DFT results

| formula | symmetry | system | functional | result | experimental value |
|---|---|---|---|---|---|
| In4Ga2P5As | Pm | neutral Ga-on-In antisite (site 2 of 4), 24-atom cell | HLE16 | theoretical width of the largest electronic gap close to EF 0.894 eV; theoretical ε(lowest unoccupied) − ε(highest occupied) 0.894 eV | - |
| M'-type YTaO₄ | - | Se atom occupying an O lattice site (4-fold site), 6.25% Se substitution | HSE06 hybrid DFT | theoretical width of the largest electronic gap close to EF 4.492 eV; theoretical ε(lowest unoccupied) − ε(highest occupied) 4.492 eV | YTaO4 (P2/c): optical gap = 5.1 eV (at an unstated temperature, from absorption and luminescence, on a powder) |
| SnSi3CGe3 | Amm2 | - | DFT-LDA | near-Fermi-level density of states (DOS, window half-width ≈ 0.2 eV) 0.246 states/eV per atom | - |
| HfZr3Ir2Ga6 | R3m | - | PET-OMat-S (machine-learned potential) | enthalpy of formation -0.61 eV per atom | - |